When SnCs2GeI6 (space group P4/m, #83) is calculated with WC, the calculated min. direct gap is 0.237 eV. Measurements on SnCs2GeI6 (alloy, R3m) find a band gap of 1.5 eV (film, optical absorption). We ran HSEsol on ordered Zr0.8Hf0.2O2 (space group R-3m, #166) (+2% (0001) biaxial strain) and found that its calculated min. direct gap is 5.276 eV. We ran PBE on In2PAs (space group P3m1) (remark: without LO-TO splitting) and found that its highest phonon wavenumber at q = 0 (without LO–TO splitting) is 307 cm⁻¹. When Pd3Pt4CoSi8 (space group Pm, #6) is calculated with r2SCAN, the lattice parameter a is 5.518 Å, the cell length b is 3.514 Å, the lattice constant c is 11.97 Å, the mass density is 9.893 g/cm^3, the mean NN distance is 2.382 Å and the conventional unit-cell parameter β is 90.25 deg. When an isolated sheet of SnZrS4 (using the TiSnS4 cell parameters) is calculated with PBE (remark: doubtful: the gap is so narrow that the bands may be crossed or inverted), the calculated min. direct gap is 1.011 eV. We ran PET-MAD-S 1.6 (machine-learned potential) on TiSi2 (space group Fm-3m, #225) and found that its lowest zone-center optical phonon frequency (negative if imaginary) is 213.3 cm⁻¹. When Ga3InTeSe3 (space group P3m1, #156) is calculated with PBE+D3(BJ), the electron effective mass m* is 0.08 m₀. When SiGe (space group Cm) is calculated with GFN1-xTB (tight binding), the compression modulus is 77 GPa.